We ran DFT-LDA on PtTe2 in P63mc (remark: doubtful: it includes the strain energy of another functional's geometry) and found that its E_f is -0.4 eV per atom. In experiments on PtTe2 (P-3m1), the formation enthalpy is -81 kJ/mol (powder, 298.15 K, calorimetry). We ran HSE06 hybrid DFT on Cd2ZnC10N4O8H14Cl4 in P-1, no. 2 and found that its calculated direct band gap is 4.179 eV, its Voigt–Reuss–Hill shear modulus is 7.62 GPa, its Young's modulus E in the Hill approximation is 19.85 GPa, its Poisson's ratio (Voigt–Reuss–Hill average) is 0.303, its speed of sound (longitudinal, polycrystalline) is 3.469 km/s and its vt (polycrystal) is 1.844 km/s. We ran GGA-PBEsol on CdCu2Se3SiTe in Cm, no. 8 (at 0.5 gigapascals) and found that its lattice parameter a is 8.206 Å, its b-axis lattice constant is 8.161 Å, its unit-cell parameter c is 6.821 Å, its mass per unit volume is 5.679 g/cm3, its average nearest-neighbor distance is 2.400 Å and its mean distance between the copper site and the 4 closest atoms is 2.425 Å. We ran HSE06 hybrid DFT on AuHg4 in I4/m, no. 87 and found that its calculated energy gap is 0.0 eV. We ran GGA-PBEsol on Li2MgHgN2 in R3m and found that its mass per unit volume is 6.351 g/cm3, its average nearest-neighbor distance is 2.175 Å, its lattice parameter a is 3.597 Å, its unit-cell parameter c is 18.68 Å and its mean distance between the mercury site and the 10 closest atoms is 2.506 Å. When silver zinc phosphate in I-4, no. 82 is calculated with PBEsol+D3(BJ), the conduction-band effective mass is 0.50 m_e. When niobium monoselenide in P4/nmm, no. 129 is calculated with GGA-PBEsol, the E_f is -0.6 eV per atom. When Ti2Cr2C3 in R-3m is calculated with GGA-PBEsol (remark: doubtful: the cell is unstable against strain in DFT), the elastic tensor component C11 is 408.4 GPa, the elastic tensor component C12 is 161.5 GPa, the elastic tensor component C13 is 131.4 GPa, the elastic tensor component C33 is 349.6 GPa and the elastic tensor component C44 is -29.45 GPa. When C8H6S2 in P21/c, no. 14 (applied [001]–[010] shear of +3.6%) is calculated with rVV10, the lowest ω_opt(Γ) (< 0 if imaginary) is 34.85 1/cm. When AgBiCuK4Sb in Cm, no. 8 (+1.5% strain applied along the [001] axis) is calculated with r2SCAN meta-GGA, the d_max from Ag to its first coordination shell is 3.378 Å and the mean lateral strain ε_lat is -0.409 %. When LaY2Co4Ga2 in C2/m (+1.5% uniaxial strain along [001]) is calculated with PBEsol+DMFT, the largest long-lived d-shell local moment in the paramagnetic state is 0.436 μ_B, the highest instantaneous on-site magnetic moment of the d electrons is 1.503 μ_B and the quasiparticle mass enhancement 1/Z is 1.555. We ran PET-OMat-S (machine-learned potential) on O8SiSrTaV in P3, no. 143 (remark: without LO-TO splitting) and found that its highest Γ-point phonon frequency is 1037 1/cm. When Cu2Pt3Ti in Cmmm, no. 65 is calculated with HSE06 hybrid DFT, the E_f is -0.7 eV per atom. When Cs2I6Nb in Fm-3m, no. 225 (+1.2% equibiaxial strain in (110)) is calculated with r2SCAN meta-GGA, the V/N is 45 Å³ per atom. When Pt3V in I4/mmm, no. 139 (lattice parameters set to VAg3 values) is calculated with PBEsol+DMFT, the calculated energy gap is 0.0 eV. When Y4Rh2Co2BC in I4/mmm (-1.5% uniaxial strain along [001]) is calculated with GGA-PBEsol, the lattice parameter a is 6.948 Å, the unit-cell parameter c is 7.087 Å, the mass per unit volume is 6.816 g/cm3, the average nearest-neighbor distance is 2.280 Å, the minimum distance from Co to its nearest neighbors is 1.747 Å and the d_max from Co to its first coordination shell is 1.797 Å. We ran r²SCAN+D3(BJ) on arsenic monoselenide in P21/c, no. 14 (-1% strain applied along the [010] axis) and found that its calculated direct band gap is 1.630 eV. We ran GGA-PBEsol on Mo5NbW4 in P4/mmm, no. 123 (+1% strain applied along the [001] axis) and found that its E_strain is 1.978 meV per atom and its uniaxial tensile stress (negative in compression) is 4.256 GPa. We ran MN15-L on Li2BaCrO4 in I-42m (spins parallel) and found that its largest on-site spin moment is 2.146 μ_B. We ran PET-OMat-S (machine-learned potential) on Ag2Al9Cu in C2/m, no. 12 and found that its compression modulus is 79 GPa. When NbMoW2Ru4Co8 in I4mm (at 7.5 GPa) is calculated with GGA-PBEsol, the V/N is 12 Å³ per atom. We ran r2SCAN meta-GGA on As2In4Sr in C2/m, no. 12 and found that its V/N is 27 Å³ per atom. When Co2GePtSi in Amm2, no. 38 (at 4 gigapascals) is calculated with GGA-PBEsol, the net magnetization is 0.0 μB per atom. When C2H8CaN2O4Te2 in P21/c (at 8 GPa) is calculated with r²SCAN+rVV10, the mass per unit volume is 3.486 g/cm3, the average nearest-neighbor distance is 1.193 Å and the mean distance between the calcium site and the 6 closest atoms is 2.399 Å.